Computed values

Ga5AlP4Sb2 in Pmm2, No. 25 by HSE => lowest zone-center optical phonon frequency (negative if imaginary) 54.17 cm-1
SrZnW2O8 in I-4 by DFT-LDA => mean electronic dielectric constant ε∞ 4.378, polarization-averaged long-wavelength refractive index 2.092, birefringence n∥ − n⊥ relative to the optic axis 0.001
RbNaMg2P2 in P4mm, No. 99 by TPSS => mean atomic volume 25.6 Å³ per atom
GaIn2AlN4 in Cmmm, No. 65 by HSE => mean atomic volume 11.0 Å³ per atom
Mo3Cu in Cmmm, No. 65 by r²SCAN => mean atomic volume 14.8 Å³ per atom
La4Ga2SiGe5 in C2, No. 5 by vdW-DF2 => N(E) within ~0.4 eV of EF 0.440 states/eV per atom
sulvanite Cu3NbS4 in P-43m, No. 215 by GGA-PBEsol => E_f -0.63 eV/atom
CaMgBiBr in R-3m, No. 166, using the CaMgBiI cell parameters by LAK => calculated minimum direct energy gap 1.520 eV
Ti2S in P6_3/mmc, No. 194 by PBEsol+DMFT => largest lasting magnetic moment of any d shell in the paramagnetic regime 0.107 Bohr magnetons, largest instantaneous d-shell magnetic moment 1.616 Bohr magnetons, QP mass enhancement 1.200
YB2 in Cmcm, No. 63 by r²SCAN => mean atomic volume 14.0 Å³ per atom [observed: YB2 (P6/mmm): volume = 11.98 Å³/atom (diffraction)]
Cu2Ga4As2SeS3 in C2, No. 5 by r2SCAN+D3(BJ) => electron effective mass m* 0.10 mₑ
LaY3GePTe2 in Pm, No. 6 by PET-OMat-S (machine-learned potential) => shear sound speed (polycrystalline) 2.565 km s⁻¹, elastic Debye temperature θD 279.3 K